{"compound": "BaCdO2", "space_group": "P3121", "method": "hybrid DFT (HSE06)", "computed bandgap [eV]": 3.01}
{"compound": "orthorhombic Mg2O5W", "space_group": "Cmcm", "method": "hybrid DFT (HSE06)", "computed bandgap [eV]": 3.89}
{"compound": "monoclinic AgAu2BrSe3Te", "space_group": "Cm", "method": "HISS", "computed bandgap [eV]": 1.93}
{"compound": "MgZn3O4", "space_group": "I-42m", "system": "+0.5% uniaxial strain along [100]", "method": "hybrid DFT (HSE06)", "computed bandgap [eV]": 3.04, "measured": "Mg0.25Zn0.75O (alloy, wurtzite, P63mc): band gap = 3.8 eV (film, 300 K, optical absorption)"}
{"compound": "B2 CoTi", "space_group": "Pm-3m", "system": "+2% biaxial strain parallel to (110)", "method": "DFT (LDA)", "computed bandgap [eV]": 0.00, "measured": "unstrained CoTi (Pm-3m): band gap = 0 eV (a metal, no gap)"}
{"compound": "cubic GeOs", "space_group": "P2_13", "method": "optB88-vdW", "computed bandgap [eV]": 0.32}
{"compound": "orthorhombic HfO4Sn", "space_group": "Cmmm", "system": "+0.5% biaxial strain parallel to (001)", "method": "HLE17", "computed bandgap [eV]": 2.75}
{"compound": "trigonal Hf3Se5Te3Zr", "space_group": "P3m1", "method": "rVV10", "computed bandgap [eV]": 0.00}
{"compound": "rhombohedral lanthanum sesquioxide", "space_group": "R-3c", "method": "DD-r2SCANH", "computed bandgap [eV]": 5.99, "measured": "La2O3 (P-3m1): band gap = 5.9 eV"}
{"compound": "cubic CuPdSnZr", "space_group": "F-43m", "method": "MS2", "computed bandgap [eV]": 0.00}
{"compound": "chalcopyrite zinc tin diarsenide", "space_group": "I-42d", "system": "uniaxial ε_[001] = -2.4%, ε⊥ = 0", "method": "M08-SO", "computed bandgap [eV]": 2.02, "measured": "unstrained ZnSnAs2 (I-42d): band gap = 0.7 eV"}
{"compound": "cubic InNTi3", "space_group": "Pm-3m", "method": "TASK", "computed bandgap [eV]": 0.00}